Calculations on SnTe in No. 166 (biaxially strained by +0.75% in the (0001) plane) with HISS yield a calculated Eg of 0.00 eV. Experiment gives unstrained SnTe (phase not stated) a band gap of 0.3 eV (4 K, approximate).

With HSEsol, we obtain for VSb2 in I4/mcm (on the lattice of FeSb2) a calculated Eg of 0.00 eV.

With GGA-PBEsol, we obtain for La3Y3Li3Mg2Al in No. 44 (in the La3Y3Zn3Mg2Al lattice) a calculated Eg of 0.00 eV.

With WC, we obtain for ordered Pd4Sn0.5Ge0.5 in No. 12 a calculated Eg of 0.00 eV.

With HSE06 hybrid DFT, we obtain for cubic perovskite SrGeO3 (at 10 GPa) a calculated Eg of 2.73 eV. Measurements on SrGeO3 (cubic perovskite, Pm-3m) at ambient pressure find a band gap of 2.7 eV.

With HSE06 hybrid DFT, we obtain for CdGaAsO in No. 160 a calculated Eg of 0.00 eV.

With EV93, we obtain for CoAs2O6 in No. 162 (remark: not the ground state) a calculated Eg of 1.05 eV.

Calculations on La2Te3 in No. 167 with DD-r2SCANH+SOC yield a calculated Eg of 2.41 eV. Experimentally, La2Te3 (I-43d) has a band gap of 1.4 eV.

With DD-RSH-CAM, we obtain for Sn2PtSe6 in No. 162 (biaxially strained by +1.5% in the (0001) plane) a calculated Eg of 1.34 eV.

Calculations on Al2BAs3 in No. 156 (under uniaxial strain of -0.5% in the [0001] direction) with HSEsol yield a calculated Eg of 1.17 eV.

With HISS, we obtain for YVOSe2 in No. 12 (at 5 GPa) (remark: doubtful) a calculated Eg of 0.59 eV.

With HSE06 hybrid DFT, we obtain for GeC in No. 166 (biaxially strained by -1.5% in the (10-10) plane) a calculated Eg of 1.17 eV.